Benchmark for K2UMoO6(IO3)2 (P21/c)

Volume
- measured: 17.19 Å³/atom (193 K, diffraction)
- calculated, DFT-r2SCAN: 17.44 Å³/atom